First-principles data

AlSe2H [Pm]; r2SCAN+rVV10; me* 0.95 m₀
Li3VH2P2O9 [C2/m]; r2SCAN+U shifted to the HSE06 gap; RI at 589 nm (25° from the c axis) 1.63; index of refraction for b-polarized light (589 nm) 1.65; n(589 nm) at 21° from the a axis 1.67
AuSbS2 [C2/c]; r2SCAN+rVV10; electron density-of-states effective mass 0.68 m₀; NC (300 K) 1.4e+19 cm⁻³; spacing of the two lowest CBs 0.62 eV; hole mass 1.0 m₀; mh* (DOS) 1.4 m₀; valence band effective density of states Nv at 300 K 4.1e+19 cm⁻³
BiTlTeSe [R3m]; r2SCAN+rVV10; formation energy from the elements -0.42 eV per atom
FeC4PH12Br4 [F-43m]; r2SCAN+rVV10; EFG Vzz (Fe) 0.018 ×10²¹ V/m²; asymmetry parameter η of the Fe EFG tensor 0.00; EFG Vzz (C) 1.11 ×10²¹ V/m²; asymmetry parameter η of the C EFG tensor 0.00; EFG Vzz (P) 0.009 ×10²¹ V/m²; asymmetry parameter η of the P EFG tensor 0.00
Mn2PrSi2 [I4/mmm]; r²SCAN; atomic volume 18.1 Å^3/atom [experiment: volume = 17.05 Å³/atom (diffraction)]
TmSmRb2S4 [P2/m]; r2SCAN+rVV10; me* 0.56 m₀
PaYSe4 [C2/m]; r2SCAN + SOC; spin splitting of the valence band 0.00 meV; valence-band spin-splitting coefficient α 0.00 eV Å; spin splitting of the conduction band 0.00 meV; coefficient α of the linear-in-k spin splitting in the conduction band 0.00 eV Å
VNiNa2S4 [P-1]; r2SCAN shifted to the HSE06 gap; long-wavelength index of refraction 2.35; ion-clamped dielectric constant 5.53; refractive index at 589 nm 2.59; long-wavelength birefringence 0.462; birefringence at 589 nm 0.629; direct absorption onset at α = 1 μm⁻¹ 2.30 eV
ULa2Cs3S6 [C2/m]; r2SCAN+rVV10; minimum uranium–sulfur bond distance d_min 2.85 Å; minimum lanthanum–sulfur bond distance d_min 2.91 Å; minimum cesium–sulfur bond distance d_min 3.50 Å
MgAcON [Pca2_1]; r²SCAN; hole effective mass along c 0.32 m₀; hole effective mass along the a axis 3.0 m₀; effective hole mass parallel to b 10 m₀
Sn4Ga2Sr [Cmmm]; r²SCAN; volume-normalised absorption cross-section of a small spherical particle in water over 400–700 nm 10 μm²/μm³; volume-normalised absorption cross-section of a small spherical particle in water over 700–1350 nm 2.8 μm²/μm³